C6H6BClO2 (P21/c): calculated and measured properties

### Volume
| source | value | notes |
|---|---|---|
| r2SCAN+rVV10 | 10.89 Å³/atom | calculated |
| experiment | 11.86 Å³/atom | 133 K, diffraction |